* Mg2ZnCdTe4 in Pm, +2.4% biaxial strain in the (001) plane: DFT-HSE06 calculated electronic band gap 2.1 eV
* Hf3Zr in Pmm2: HISS+SOC calculated electronic band gap 0.0 eV
* CuHg2GaTe3S in Cm: HISS+SOC calculated electronic band gap 0.9 eV
* Sb4Se4BrCl3 in P3m1, -1.2% uniaxial strain along [1-100]: r2SCAN+D4 calculated electronic band gap 1.1 eV
* Ga6N2P2SbAs in P1, on the lattice of Al6N2P2SbAs: r2SCAN-L calculated electronic band gap 0.0 eV
* Ga6BAs7 in R3m, on the lattice of Al6BAs7: N12 (remark: doubtful: the gap is so narrow that the bands may be crossed or inverted) calculated electronic band gap 0.0 eV
* VSTe in P-6m2: HSE06+D3(BJ) calculated electronic band gap 0.0 eV
* Zn3S2Se in I-4m2, -1.5% biaxial strain in the (100) plane, other dimensions held: DFT-HSE06 calculated electronic band gap 3.0 eV
* BeZn3O4 in I-42m, at 2.5 GPa: DFT-HSE06 calculated electronic band gap 3.4 eV
* B3As2Sb in Imm2, +1.2% biaxial strain in the (010) plane: r2SCANh calculated electronic band gap 1.6 eV
* Au2AsPO8 in C2: DFT-HSE06 calculated electronic band gap 3.6 eV
* FrCsPtH2 in Cmcm: DFT-HSE06 calculated electronic band gap 2.2 eV
* TiPt2Se6 in P-3m1: rVV10 calculated electronic band gap 0.0 eV
* CsRbH2Br4 in I422, on the lattice of CsRbH2Cl4: GW (G0W0 from r2SCAN) calculated electronic band gap 7.0 eV
* TlInS2 in R3m: DFT-HSE06 calculated electronic band gap 1.4 eV; vs lab value: TlInS2 (layered, C2/c): band gap 2.28 eV (fundamental absorption edge)
* Be3ZnSeTe3 in Pm, -1% biaxial strain in the (100) plane: DFT-r2SCAN calculated electronic band gap 1.9 eV
* TiNiSi in C2/m: HSE03 calculated electronic band gap 0.0 eV
* HgInAsSe in R3m: DFT-r2SCAN calculated electronic band gap 0.0 eV
* Mg2Cd3S5 in R3m, at 0.5 GPa: DFT-HSE06 calculated electronic band gap 2.7 eV
* MoP in P-6m2, +1.5% biaxial strain in the (0001) plane, other dimensions held: optB88-vdW calculated electronic band gap 0.0 eV; vs lab value: unstrained MoP (P-6m2): band gap 0 eV (a metal, no gap)
* BeHgMgSe3 in Imm2: DFT-HSE06 calculated electronic band gap 1.9 eV
* 2H-Si, +0.75% biaxial strain in the (0001) plane: CAM-B3LYP calculated electronic band gap 3.7 eV; vs lab value: unstrained Si (4-layer polytype, P63/mmc): band gap 1.2 eV (optical transmission)
* cubic BP: PBEsol+D3(BJ) calculated electronic band gap 1.1 eV; vs lab value: band gap 2.0 eV (zinc blende)
* InGaSe2 in P3m1, +1.5% shear strain between [11-20] and [0001]: rVV10 calculated electronic band gap 0.0 eV